First-principles data

formula	symmetry	system	theory	remark	result	experimental value
Sc₃In₃AlN₇ (scandium indium aluminum nitride)	Cm, monoclinic	neutral scandium vacancy (V_Sc) (site 2 of 3), periodic cell with 28 atoms	DFT (PBEsol)	-	theoretical widest band gap in the vicinity of the Fermi level 1.699 eV; theoretical energy of the lowest unoccupied state relative to the highest occupied state 0.000 eV	-
Mg₂ZnO₃ (magnesium zinc oxide)	I4/mmm, tetragonal	nitrogen replacing oxygen (N_O) (next to 2 Mg and 4 Zn), doped with 16.7% nitrogen and biaxially strained by +0.75% in the (001) plane	SCAN	doubtful: the moment doesn't fit the electron count, so bands are partly filled on this k-mesh	theoretical widest band gap in the vicinity of the Fermi level 2.326 eV; theoretical energy of the lowest unoccupied state relative to the highest occupied state 0.000 eV	-
zinc-blende ScN	F-43m	Mg substituting for Sc, 12.5% Mg	DFT (PBEsol)	-	theoretical widest band gap in the vicinity of the Fermi level 2.646 eV; theoretical energy of the lowest unoccupied state relative to the highest occupied state 0.000 eV	undoped ScN (Fm-3m): band gap = 0.9 eV
WMoTeSe3	P1	Sb substituting for Se (site 3 of 6), 1 in 12	rVV10	-	theoretical widest band gap in the vicinity of the Fermi level 0.748 eV; theoretical energy of the lowest unoccupied state relative to the highest occupied state 0.000 eV	-
WMoS₂Se₂	P3m1, trigonal	-	HSE06@PBE	-	theoretical widest band gap in the vicinity of the Fermi level 1.219 eV; theoretical energy of the lowest unoccupied state relative to the highest occupied state 1.219 eV	WMoS2Se2 (alloy, P63/mmc): optical gap = 1.74 eV (nanostructure, UV-Vis absorbance)
Bi₃SbTe₆	-	neutral tellurium vacancy (V_Te) (site 1 of 6) in a sheet, periodic cell with 20 atoms	r2SCAN meta-GGA	-	theoretical widest band gap in the vicinity of the Fermi level 0.665 eV; theoretical energy of the lowest unoccupied state relative to the highest occupied state 0.665 eV	-
GaAl5N6	P31m	neutral N vacancy (site 3 of 3), 36-atom cell	r2SCAN+rVV10	-	theoretical widest band gap in the vicinity of the Fermi level 2.596 eV; theoretical energy of the lowest unoccupied state relative to the highest occupied state 0.541 eV	-
ZrRuO₄ (zirconium ruthenium oxide)	Cmmm, orthorhombic	-	HSEsol	-	theoretical widest band gap in the vicinity of the Fermi level 1.725 eV; theoretical energy of the lowest unoccupied state relative to the highest occupied state 1.725 eV; largest local spin magnetic moment μ_spin 1.214 μB	-